Task: estimate the DFT-HSE06 result for PtSn2O6 in P42/mnm.
Answer: computed VBM–CBM gap 3.10 eV

Q: What does DFT-r2SCAN give for AlRh2Li in No. 225?
A: The ΔEf is -0.69 eV atom⁻¹.

In experiments on TlSbO3 (P6322), the volume is 17.40 Å³/atom (diffraction).
Task: estimate the DFT-r2SCAN result for TlSbO3 in No. 227.
Answer: volume per atom 15.0 Å³/atom

Task: estimate the DFT-r2SCAN result for the (10-13) surface plane of WNiN2 in No. 194.
Answer: WF 4.74 eV

Q: What does r2SCAN+rVV10 give for aluminium monoselenide (AlSe) in No. 190?
A: The volume per atom is 25.8 Å³/atom.

Task: estimate the DFT-r2SCAN result for YbHf7O6N6 in Pa-3.
Answer: volume per atom 12.8 Å³/atom

Task: estimate the DFT-r2SCAN result for the (001) surface plane of Mg3B2N4 in No. 21.
Answer: surface formation energy 1.06 J m⁻²

Q: What does DFT-r2SCAN give for GaIn2ScO6 in No. 33?
A: The ionisation energy of a hydrogen-like donor is 22.2 meV, the hydrogenic donor radius is 20.8 Å and the static dielectric constant for point-charge screening is 15.5.